Computed values

crystal; symmetry; case; functional; remark; result; expt.
AgGaSO; I212121; -; r²SCAN; -; average volume per atom 17 Å3/atom; -
Cu3Au-type VIr3; -; -; r²SCAN+D3(BJ)+SOC; -; electronic density of states near the Fermi level (within about 0.4 eV) 0.596 states/eV per atom; -
KBaCoH6; F-43m; Ag_K, 1 in 8; HSE06; -; "theoretical largest gap near EF 4.086 eV; theoretical E_gap (HOMO-LUMO) 4.086 eV"; -
corundum-type V2O3; R-3c; -; PBEsol; doubtful; average volume per atom 9 Å3/atom; volume 9.88 Å³/atom (diffraction)
Pd2Te2SeS; -; ultrathin sheet; vdW-DF-cx; doubtful; WF 6.0 eV; -
FeRh2Al8; -; (001) film, about 11 Å thick (on the ordered crystal's own axes); SCAN+rVV10; not the ground state; total magnetic moment per atom 0.1 μ_B/atom; -
NdIrSi3; I4mm; (100) surface, 6.3 Å film; PBEsol; -; γ_surf 1.5 J m-2; -
CdSnSiO5; C2/c; neutral Si-on-Sn antisite, 48-atom cell, from the pure elements; rev-vdW-DF2; doubtful: it includes the strain energy of another functional's geometry; energy of formation -2.4 eV; -
In3GaAl3P7; R3m; Mg substituting for In (site 1 of 3), 1 in 9; MACE-MPA-0 (machine-learned potential); -; substitution energy -0.5 eV; -
PrCo2Si2; I4/mmm; -; LDA+U; -; total magnetic moment per atom 0.1 μ_B/atom; -
Cu2CdSiSe4; Pmn21; Te substituting for Cu, 1 in 8; PBEsol; -; substitution energy 2.1 eV; -
Pb5SnS6; C2/m; -; r²SCAN; -; minimum atomic pair distance r_min 2.930 angstrom; -
Ca3FeO4; Pm-3m; -; r²SCAN; -; total magnetic moment per atom 0.5 μ_B/atom; -
LaHfSbO6; P312; (11-20) surface, 8.1 Å film; r²SCAN; -; electron affinity χ 3.9 eV; -
MnIr7; I4/mmm; Mo_Mn, 1 in 4; PBEsol; -; substitution energy -0.7 eV; -
Ag7AuCuSn2; Cm; -; WC; doubtful: it includes the strain energy of another functional's geometry; ΔE_mix vs. C2/m Au8CuSn2 and C2/m Ag8CuSn2 -11.44 meV atom⁻¹; -
MgTi4N5; Immm; (001) surface plane, 22.4 Å film; HISS; doubtful: it includes the strain energy of another functional's geometry; γ_surf 3.3 J m-2; -
MoPd2Au2; P-3m1; (10-10) surface plane, 4.8 Å film; HSE06; -; electronic density of states near the Fermi level (within about 0.2 eV) 0.334 states/eV per atom; -
ordered PtS0.75Se1.25; -; ultrathin sheet; r²SCAN; -; "cell length a 3.639 angstrom; cell parameter along the b axis 12.61 angstrom; height difference Δz between the highest and lowest atoms 2.779 angstrom"; -
Al2B6N5P3; P3m1; S_P (site 1 of 3), 8.33% S; r²SCAN; doubtful: the moment doesn't fit the electron count, so bands are partly filled on this k-mesh; "theoretical largest gap near EF 0.394 eV; theoretical E_gap (HOMO-LUMO) 0.000 eV"; -
MgAs2P2; P21/c; -; r²SCAN; -; theoretical bandgap energy 0.4 eV; -
LaY4; R-3m; (10-11) surface, 9.2 Å film; HSE06; -; WF 3.0 eV; -
Sr3SnTe4; Pmm2; -; HSE06; -; average volume per atom 37 Å3/atom; -
Ca4Mg; I4/m; (100) surface, 9.6 Å film; HSE06; -; WF 2.7 eV; -